Simulation summary

evGW@r2SCAN gives ordered Cs0.5K0.5HS [#6] (+2% biaxial strain in the (100) plane) a calculated minimum direct band gap of 6.344 eV.

PBE0+SOC predicts that CsCuSe [#63] (-1.2% uniaxial strain along [100]) has a calculated minimum direct band gap of 3.396 eV, a strain energy of 0.276 meV/atom and a uniaxial stress (+ tensile, − compressive) of -0.195 GPa.

GW (G₀W₀@HSE06) gives Sc2AlN3 [P-3m1] (-1.5% biaxial strain in the (0001) plane, other dimensions held) a calculated minimum direct band gap of 3.245 eV.

HSE06+D3(BJ) predicts that ordered Zr0.5Ti0.5Se2Br2 [#5] has a calculated minimum direct band gap of 1.712 eV and a hole effective mass (harmonic mean over directions) of 1.407 m0.

DD-RSH-CAM predicts that tetragonal SrHfO3 (+3% biaxial strain in the (001) plane, other dimensions held) has a calculated minimum direct band gap of 6.807 eV. Experiment gives SrHfO3 (Pnma) a band gap of 6.1 eV (film, spectroscopic ellipsometry).

GW (G₀W₀@r2SCAN) predicts that SrCaAgAs [#216] (on the lattice of SrCaAgSb) has a calculated minimum direct band gap of 0.225 eV.

r2SCANh gives ordered Ge0.5Si0.5O2 [#65] (+2% biaxial strain in the (001) plane) a calculated minimum direct band gap of 4.715 eV.

DFT (PBEsol) gives CsYIn2Br6 [R3] (on the lattice of CsLaIn2Br6) (remark: doubtful: two programs disagree under PBEsol) a calculated minimum direct band gap of 3.023 eV.

CAM-B3LYP predicts that RbPtO6I [P312] has a calculated minimum direct band gap of 7.024 eV.

hybrid DFT (HSE06) predicts that InSb (-1% uniaxial strain along [110]) (remark: doubtful: the k-mesh, or the interpolation on it, may be too coarse) has a calculated minimum direct band gap of 0.323 eV and a uniaxial stress (+ tensile, − compressive) of -0.728 GPa. In experiments on unstrained InSb (zincblende, F-43m), the band gap is 0.17 eV (300 K).

HISS predicts that MgSeO4 [#82] has a calculated minimum direct band gap of 7.552 eV.

GW (G₀W₀@HSE06) predicts that ordered Cd0.5Zn0.5Te [#115] has a calculated minimum direct band gap of 2.039 eV.